{"compound": "ordered W0.25Mo0.75S1.5Se0.5", "space_group": "P-6m2, hexagonal", "method": "PBE+D3(BJ)", "remark": "doubtful", "hole mass (harmonic mean over directions) [m_e]": 0.770}
{"compound": "NbSi4C5", "space_group": "I-4m2, tetragonal", "method": "GFN1-xTB (tight binding)", "volume [Å³ per atom]": 12}
{"compound": "GaSe", "space_group": "P63/mmc, hexagonal", "system": "under biaxial strain of +3% in the (11-20) plane", "method": "DFT-LDA", "volume [Å³ per atom]": 21, "expt.": "unstrained GaSe (P-6m2): volume = 24.14 Å³/atom (diffraction)"}
{"compound": "trigonal Te", "space_group": "P3121, trigonal", "method": "PBE+D3", "lowest optical phonon at the zone centre (negative if imaginary) [cm⁻¹]": 79.34}